Calculated properties

Q: What does PBEsol give for Sn₃C₅ [P4̄3m]?
A: The electronic density of states at the Fermi level N(EF) is 0.139 states/eV per atom.

Task: estimate the PBEsol result for Zn4GeSiO8 [I-4].
Answer: E_form -1.83 eV per atom

Task: estimate the PBE result for AlInO₃ [R3c].
Answer: computed smallest direct gap 2.343 eV

Task: estimate the PBE+D3(BJ) result for InGaO₂ [R3m].
Answer: volume 15.6 Å³/atom

Q: What does PBE give for GeSn₂N₄ [Pm] (remark: doubtful: it includes the strain energy of another functional's geometry)?
A: The E_form is 0.27 eV per atom.

Q: What does r2SCAN+D3(BJ) give for LiBGeO₄ [I4̄] (remark: doubtful)?
A: The mh* (harmonic average over directions) is 3.862 m_e.

Task: estimate the WC result for Mg₄ZrTiO₈ [C2/m] (uniaxial ε_[001] = +4.5%, ε⊥ = 0).
Answer: computed smallest direct gap 2.951 eV

Task: estimate the MACE-MPA-0+D3(BJ) (machine-learned potential) result for Y₂SnTiO₆ [R32].
Answer: volume 14.5 Å³/atom

Task: estimate the PBE0@PBE result for SrHfC₃N₆ [R3] (sheared by +2.25% between the [0001] and [11̄00] axes).
Answer: computed smallest direct gap 5.778 eV

Q: What does PBE+D3(BJ) give for TaSnS₂Se₂ [P3m1] (-2.4% (0001) biaxial strain, out-of-plane dimension fixed)?
A: The D(E) averaged from about 0.2 eV below to about 0.2 eV above EF is 0.296 states/eV per atom and the average in-plane stress (tensile positive) is -4.466 GPa.

Task: estimate the PBE result for HfTi₂VO₈ [Cm].
Answer: unit cell dimension a 12.44 angstrom, unit-cell parameter b 3.838 angstrom, cell parameter along the c axis 6.665 angstrom, volumetric mass density 4.940 g/cm³, mean NN distance 1.878 angstrom and angle between the a and c axes of the conventional cell 106.8 °

Q: What does PBEsol give for CsYCdSe₃ [Cmcm] ((010) biaxial strain, ε = +2%)?
A: The computed smallest direct gap is 1.957 eV.
In the lab, CsYCdSe3 (Cmcm) shows an optical gap of 2.54 eV (for light along the 11.1 Å axis, at an unstated temperature, by optical absorption, on a single crystal).

Q: What does PET-MAD-S 1.6 (machine-learned potential) give for TaNbC₂ [R3̄m] ((0001) biaxial strain, ε = +2.25%)?
A: The volume is 11.5 Å³/atom.

Q: What does PBE+D3 give for MgSn₂ZnO₄ [I4mm]?
A: The mh* (harmonic average over directions) is 1.462 m_e.

Task: estimate the PBEsol result for Y2ScInN4 [Cm] (+2% biaxial strain in the (001) plane, other dimensions held).
Answer: mean NN distance 2.317 angstrom, minimum first-shell distance around In 2.347 angstrom and maximum first-shell In–neighbour separation r_max 2.550 angstrom

Task: estimate the r2SCAN result for Co₃Ag [Pmmm] ((001) biaxial strain, ε = -3%).
Answer: magnetic moment 1.35 μB per atom

Task: estimate the PBEsol result for TlAlAs₂ [P4/mmm] (at a pressure of 1.5 GPa).
Answer: volume 20.7 Å³/atom

Task: estimate the PBE+D3(BJ) result for In2PAs [P3m1] (remark: doubtful: the gap is so narrow that the bands may be crossed or inverted).
Answer: computed smallest direct gap 0.118 eV

Q: What does PBE give for Pb₂SSe [R3̄m] ((112̄0) biaxial strain, ε = +2%)?
A: The E_strain is 6.241 meV/atom and the average in-plane stress (tensile positive) is 1.731 GPa.

Q: What does HSE06 give for CuBiBr₄ [Cmmm]?
A: The computed smallest direct gap is 1.843 eV.

Task: estimate the GFN1-xTB (tight binding) result for Al₄PAs₂Sb [Pm] ((010) biaxial strain, ε = -1.5%) (remark: without LO-TO splitting).
Answer: highest optical phonon frequency at Γ 438 cm⁻¹

Task: estimate the MACE-MPA-0 (machine-learned potential) result for PbCO₃ [R3m].
Answer: minimum optical phonon frequency ω_min at the Γ point (imaginary modes negative) 78.39 cm⁻¹

Task: estimate the PBE result for wurtzite CdS ((0001) biaxial strain, ε = -0.8%).
Answer: E_strain 1.188 meV/atom and average in-plane stress (tensile positive) -0.739 GPa

Task: estimate the r2SCAN result for BaYCu2O5 [P4/mmm] (-2.25% biaxial strain in the (001) plane, other dimensions held) (remark: doubtful).
Answer: E_strain 18.77 meV/atom